Simulation summary

Calculations on beta-mercury [I4/mmm] with vdW-DF2 (remark: doubtful) yield an average DOS within approximately ±0.4 eV of the Fermi level of 0.188 states/eV per atom. With HLE16, we obtain for C substituting for N (site 1 of 4) in ScIn3Al4N8 [C2] (1 in 16) a total spin moment per cell of 0.999 μB and a largest local magnetic moment (spin contribution) of 0.393 μB. With GGA-PBEsol, we obtain for Ru4NiAl3Ge2 [C2/m] an E$_{form}$ of -0.56 eV atom⁻¹. With HSE06 hybrid DFT, we obtain for a neutral Cu vacancy defect in Ta-Ir-Cu compound TaIr$_{2}$Cu [I4/mmm] (32-atom supercell) an average DOS within approximately ±0.4 eV of the Fermi level of 0.414 states/eV per atom. With r2SCAN meta-GGA, we obtain for a neutral B interstitial in Nb5B2As [Fmmm] (32-atom cell) a largest displacement magnitude among host-lattice atoms of 0.550 Å. With GGA-PBEsol, we obtain for Co$_{4}$Sb$_{4}$Te$_{3}$S [P1] a mean atomic volume of 19.4 Å^3/atom. With GGA-PBEsol, we obtain for Gd2Sn2O7 [Fd-3m] a largest local magnetic moment (spin contribution) of 6.858 μB. Experiment gives Gd2Sn2O7 (Fd-3m) an ordered moment of 6 μB (pyrochlore, for Gd, 0.1 K, powder neutron diffraction). With HSE06 hybrid DFT, we obtain for Hg substituting for In in InSnVBr6 [P312] (1 in 6) a computed largest spacing between adjacent energy levels near the Fermi level of 2.170 eV, a total spin moment per cell of 11 μB and a largest local magnetic moment (spin contribution) of 2.436 μB. Calculations on a neutral Ni-on-Zn antisite in Ni6Zn2C [Fm-3m] (36-atom cell, from the pure elements) with PET-OMat-S (machine-learned potential) yield an E$_{f}$ of 1.19 eV. Calculations on Cu incorporated on the Zn sublattice in magnesium cadmium zinc sulfide MgCdZn$_{2}$S$_{4}$ [I$\bar{4}$2m] (site fraction 1/8) with GGA-PBEsol yield a computed largest spacing between adjacent energy levels near the Fermi level of 1.699 eV and a computed energy gap between occupied and unoccupied states of 0.000 eV. With vdW-DF3-opt1, we obtain for Cu incorporated on the Ge sublattice in GeAs$_{2}$Te$_{4}$ [R$\bar{3}$m] (site fraction 1/4) a ΔE$_{sub}$ of 0.47 eV. With r2SCAN meta-GGA, we obtain for the yttrium molybdenum oxide YMoO$_{3}$ [Pnma] (remark: not the ground state) an a-axis length of 5.807 Å, a lattice parameter b of 7.836 Å, a unit cell dimension c of 5.401 Å, a ρ$_{calc}$ of 6.293 g/cm³, an average distance from each atom to its closest neighbor of 2.135 Å and a minimum nearest-neighbour distance of 2.108 Å. Calculations on Lu incorporated on the Y sublattice in yttrium scandium selenide Y$_{4}$ScSe$_{4}$ [I4/m] (site fraction 1/16) with r2SCAN meta-GGA yield an average DOS within approximately ±0.4 eV of the Fermi level of 0.631 states/eV per atom. Calculations on Bi$_{4}$SO$_{3}$Te$_{2}$ [C222] with rMS-RPBEl (remark: doubtful: it includes the strain energy of another functional's geometry) yield a mixing enthalpy with respect to I4/mmm Bi$_{2}$O$_{2}$Te and I4/mmm Bi$_{2}$S$_{2}$Te of 86.06 meV/atom. Calculations on the potassium sodium thorium oxide K$_{2}$Na$_{2}$ThO$_{4}$ [C2/m] with HSE06 hybrid DFT yield a computed lowest direct band-gap energy E$_{dir}$ of 3.323 eV. With HSE06 hybrid DFT, we obtain for the (11$\bar{2}$0) facet of sodium cadmium phosphide NaCd$_{4}$P$_{3}$ [R$\bar{3}$m] (t$_{film}$ = 4.3 Å) a computed energy band gap of 1.23 eV. Experiment gives NaCd4P3 (R-3m) a band gap of 1.0 eV (nanostructure, diffuse reflectance).